First-principles data

rock-salt TiC (Fm3̄m) by r²SCAN => volume 10.2 Å³/atom; vs measured: volume 10.13 Å³/atom (diffraction)
CsBaClBr2 (P4/mmm) by GGA-PBE => bulk modulus 15 GPa
rhombohedral Li₂HfWO₆ (R3) by HSE06@PBE => theoretical band gap 4.86 eV
orthorhombic TiTaNbCo₉ (Amm2), +2% strain along the [100] axis, no transverse cell relaxation by GGA-PBE => uniaxial stress, positive in tension 4.345 GPa